{"formula": "Mg2Rh5GaB2", "sg": "P4/mbm", "case": "chlorine incorporated on the boron sublattice (ClB), 1 in 8", "xc": "r2SCAN+SOC", "density of states within about 0.4 eV of the Fermi level [states/eV per atom]": 0.287}
{"formula": "CsHgBrI2", "sg": "P21/m", "case": "(010) surface, 10.1 Å film", "xc": "LDA", "ionization potential [eV]": 6.17}
{"formula": "In2PAs", "sg": "Cm", "case": "neutral phosphorus vacancy (VP) (site 2 of 4), 32-atom cell", "xc": "HSE06", "computed widest gap near the Fermi level [eV]": 0.419, "computed gap between filled and empty levels [eV]": 0.000}
{"formula": "FrICl2", "sg": "R-3m", "xc": "TASK", "computed widest gap near the Fermi level [eV]": 3.102, "computed gap between filled and empty levels [eV]": 3.102}
{"formula": "(110) WIr3Co2 surface", "sg": "C2/m", "case": "7.6 Å film", "xc": "r2SCAN", "mean distance to the nearest neighbour [Å]": 2.516, "distance between the film's outermost nuclei [Å]": 6.592, "shortest distance between two atoms [Å]": 2.414}
{"formula": "(010) Y6GaTe5 surface", "sg": "C2/m", "case": "12.8 Å film", "xc": "PBEsol", "surface energy [J/m2]": 0.74}
{"formula": "sodium cyanide (NaCN)", "sg": "Pnma", "measured": "NaCN (Fm-3m): formation enthalpy = -87.5 kJ/mol (298 K)", "xc": "r2SCAN", "formation energy [eV/atom]": -0.30}
{"formula": "Hf2CoNiGe4", "sg": "Pm", "xc": "PBEsol", "volume [Å³/atom]": 15.1}
{"formula": "(110) HgZnTe2 surface", "sg": "I-42d", "case": "11.1 Å film", "xc": "r2SCAN+rVV10", "surface energy [J/m2]": 0.35}
{"formula": "TaNb2WP4", "sg": "Pmm2", "case": "hafnium incorporated on the niobium sublattice (HfNb) (site 2 of 2), 1 in 8", "xc": "HSE06", "substitution energy [eV]": -0.25}
{"formula": "MgCd2STe2", "sg": "P3m1", "case": "Hg substituting for Cd (next to 3 S and 1 Te), 1 in 8", "xc": "HSE06", "remark": "doubtful: it includes the strain energy of another functional's geometry", "substitution energy [eV]": 0.94}
{"formula": "Mg2ZnO3", "sg": "P4_2/mmc", "case": "aluminum incorporated on the zinc sublattice (AlZn), 1 in 8", "xc": "r2SCAN", "remark": "doubtful", "substitution energy [eV]": -2.68}
{"formula": "SrNi2F6", "sg": "P-31m", "xc": "HSE06", "remark": "doubtful", "hole mass (harmonic mean over directions) [m_e]": 7.445}
{"formula": "Pb3Sn2S3Se2", "sg": "I4mm", "xc": "WC", "computed band gap [eV]": 0.29}
{"formula": "Ti2Ta2CoAl7", "sg": "Imm2", "xc": "r2SCAN", "density of states within about 0.4 eV of the Fermi level [states/eV per atom]": 0.491, "spin polarisation near the Fermi level [%]": -9.91, "largest spin moment on one atom [μB]": 1.515}
{"formula": "Ag3AsS4", "sg": "Pmn21", "case": "Bi substituting for As, 12.5% Bi", "xc": "HISS+SOC", "computed widest gap near the Fermi level [eV]": 1.652, "computed gap between filled and empty levels [eV]": 1.652}
{"formula": "HfSeTe", "sg": "P1", "case": "neutral hafnium vacancy (VHf) (site 1 of 5), 30-atom cell", "xc": "HSE06+D3(BJ)", "density of states within about 0.4 eV of the Fermi level [states/eV per atom]": 0.228}
{"formula": "Ge7S2SeTe4", "sg": "Cm", "case": "neutral tellurium interstitial (Te_i), 42-atom cell", "xc": "BEEF-vdW", "computed gap between filled and empty levels [eV]": 0.000}
{"formula": "Ba6ScPbO2", "sg": "Fm-3m", "xc": "r2SCAN", "elastic Debye temperature [K]": 180.2}
{"formula": "Y4ZnSe3", "sg": "I4/mmm", "case": "neutral yttrium vacancy (VY) (next to 5 Se and 1 Zn), 32-atom cell", "xc": "vdW-DF", "density of states within about 0.4 eV of the Fermi level [states/eV per atom]": 0.540}
{"formula": "Rb2LiAs", "sg": "Cmcm", "xc": "HSE06", "computed widest gap near the Fermi level [eV]": 1.221, "computed gap between filled and empty levels [eV]": 1.221}
{"formula": "Cs2KRhCl6", "sg": "Fm-3m", "case": "neutral chlorine vacancy (VCl), 40-atom cell, from the pure elements", "xc": "PBEsol", "formation energy [eV]": 2.40}
{"formula": "Ba3Au4Cu2", "sg": "C2/m", "case": "(110) surface, 8.5 Å film", "xc": "PET-OMAD-S (machine-learned potential)", "surface energy [J/m2]": 0.68}
{"formula": "hafnia (HfO2)", "case": "(110) surface slab, about 11 Å thick, with S for the outermost O", "xc": "PBEsol", "ionization potential [eV]": 4.15}
{"formula": "TaNb2WCo8", "sg": "P3m1", "case": "hafnium incorporated on the niobium sublattice (HfNb) (next to 12 Co, 1 Nb and 3 W), 1 in 6", "xc": "r2SCAN+SOC", "density of states within about 0.4 eV of the Fermi level [states/eV per atom]": 1.389}
{"formula": "(001) scheelite-type LiBiF4 surface", "case": "11.2 Å film", "xc": "MACE-MPA-0 (machine-learned potential)", "surface energy [J/m2]": 0.47}
{"formula": "(100) Nb2Au surface", "sg": "P4/nmm", "case": "8.4 Å film", "xc": "HSE06", "remark": "doubtful: it includes the strain energy of another functional's geometry", "surface energy [J/m2]": 2.19}
{"formula": "Cu2ZnSnSe4", "sg": "I-42m", "measured": "Cu2ZnSnSe4 (tetragonal (kesterite or stannite), I-4): band gap = 0.93 eV (300 K, spectroscopic ellipsometry)", "xc": "HISS", "computed widest gap near the Fermi level [eV]": 1.206, "computed gap between filled and empty levels [eV]": 1.206}
{"formula": "TeSe2", "sg": "C2", "case": "neutral tellurium vacancy (VTe), 24-atom cell", "xc": "HSE06+D3(BJ)", "computed widest gap near the Fermi level [eV]": 0.791, "computed gap between filled and empty levels [eV]": 0.000}
{"formula": "CsCd2BO3Cl2", "sg": "R32", "xc": "r2SCAN", "volume [Å³/atom]": 27.1}
{"formula": "(101) Cu2ZnI4 surface", "sg": "I-42m", "case": "15.9 Å film", "xc": "r2SCAN", "electron affinity [eV]": 3.03}
{"formula": "WPtAl", "sg": "I-4m2", "case": "germanium incorporated on the aluminum sublattice (GeAl) (next to 6 Pt and 6 W), 1 in 8", "xc": "r2SCAN", "lattice constant c [Å]": 22.36, "mean distance from the doped site to its 12 nearest neighbours [Å]": 2.830, "change in volume per atom [%]": 0.692}